AcCuTeO6 in P312, no. 149, under +1.2% shear between [11-20] and [0001] by r2SCAN -> largest spin moment on one atom 1.030 μB, energy relative to the unstrained cell 0.368 meV/atom, shear stress 0.711 GPa
cubic double perovskite Sr2MnTeO6 by BEEF-vdW (remark: not the ground state) -> largest spin moment on one atom 4.406 μB
PbMnBr2I2 in C2/m, no. 12, at the lattice parameters of PbCdBr2I2 by r2SCAN+rVV10 -> largest spin moment on one atom 4.608 μB
YFeB2O6 in R-3, no. 148 by HSE06 (remark: not the ground state) -> largest spin moment on one atom 4.248 μB
bismuth ferrite in Pm, no. 6 by HSEsol (remark: not the ground state) -> largest spin moment on one atom 3.951 μB; vs measured: BiFeO3 (R3c): ordered moment 3.75 μB (for Fe)
V2MoWO10 in P-4 by r2SCAN+D3(BJ)-ATM (remark: not the ground state) -> largest spin moment on one atom 0.735 μB, energy of mixing from VMoO5 and VWO5 in the P4/n structure 0.246 meV/atom
Li2AuCoO4 in Pm, no. 6 by LDA -> largest spin moment on one atom 1.452 μB
Li2CrOCl5 in Cm, no. 8 by mTASK -> largest spin moment on one atom 1.674 μB
Mn2OSe in I-42d, no. 122, at the lattice parameters of Cd2OSe by LDA -> largest spin moment on one atom 4.382 μB
RbCrS2 in R3m, no. 160, +2% biaxial strain parallel to (10-10), zero out-of-plane strain by rVV10+U -> largest spin moment on one atom 3.214 μB
BaSr2Mn2O8 in R3m by r2SCAN+rVV10 -> largest spin moment on one atom 1.538 μB
CoPdCu2N in P4/mmm, no. 123, biaxially strained by -4.5% in the (001) plane by HSEsol -> largest spin moment on one atom 1.906 μB
NiSnF6 in R-3, no. 148, at p = 2.5 GPa by PBEsol+SOC -> largest spin moment on one atom 1.690 μB, largest orbital moment on one atom, in size 0.167 μB
Ra2LaFeO6 in Fm-3m, no. 225 by r2SCAN+rVV10 (remark: not the ground state) -> largest spin moment on one atom 2.550 μB
Sr2CrO2Cl2 in I4/mmm, no. 139, at the lattice parameters of Sr2CoO2Cl2 by optB86b-vdW -> largest spin moment on one atom 3.451 μB
NiRhF6 in R-3, no. 148, at the lattice parameters of ZnRhF6 by OFR2 -> largest spin moment on one atom 1.733 μB
Ba2ScRuO6 in Fm-3m, no. 225 by mBEEF (remark: not the ground state) -> largest spin moment on one atom 2.002 μB; vs measured: ordered moment 2.04 μB (for Ru, 3 K, neutron powder diffraction)
MoVTe4 in P-6m2 by revTPSS -> largest spin moment on one atom 0.990 μB
Ba2LaRuO6 in P-1, at 16 GPa by HSE06 (remark: not the ground state) -> largest spin moment on one atom 1.815 μB; vs measured: Ba2LaRuO6 (P-1) at ambient pressure: ordered moment 1.96 μB (powder, for Ru, neutron diffraction)
iron(III) tantalate in F222, no. 22 by vdW-DF-cx -> largest spin moment on one atom 3.748 μB; vs measured: FeTaO4 (P42/mnm): ordered moment 2.96 μB (for Fe, 77 K)
MnHfF6 in R-3, no. 148 by HSE06 -> largest spin moment on one atom 4.492 μB
BaMnSO in P2_1/m, no. 11 by DD-RSH-CAM -> largest spin moment on one atom 4.101 μB
NaFeO6I in P312, no. 149 by PBEsol+SOC -> largest spin moment on one atom 1.683 μB, largest orbital moment on one atom, in size 0.026 μB
LiRuF6 in P312, no. 149 by r2SCAN+SOC -> largest spin moment on one atom 2.166 μB, largest orbital moment on one atom, in size 0.031 μB
TbSBr in P4/nmm, no. 129 by PBEsol -> largest spin moment on one atom 5.736 μB
TiMnRhSn in F-43m, on the lattice of TiMnRhGe by SCAN -> largest spin moment on one atom 0.000 μB
Cs2MoF5 in P4/mmm, no. 123, biaxially strained by +0.75% in the (001) plane by r2SCAN+SOC (remark: not the ground state) -> largest spin moment on one atom 2.555 μB, largest orbital moment on one atom, in size 0.059 μB
CrAsSiO in P4/nmm, no. 129 by HSE06 (remark: doubtful: the result may have an error that comes from the set-up or the analysis) -> largest spin moment on one atom 3.223 μB
InFeB2O6 in R-3, no. 148, +1% [11-20] uniaxial strain by TASK (remark: not the ground state) -> largest spin moment on one atom 4.310 μB
HfVBr6 in P-31m, no. 162 by PBEsol+SOC -> largest spin moment on one atom 2.405 μB, largest orbital moment on one atom, in size 0.008 μB
CrGa2Se4 in P-3m1 by HSE06 -> largest spin moment on one atom 3.731 μB
SrMn2P2 in P-3m1, no. 164 by HSE06 (remark: doubtful: it relaxed to a cell whose proportions differ from the given one's by over 8%) -> largest spin moment on one atom 4.537 μB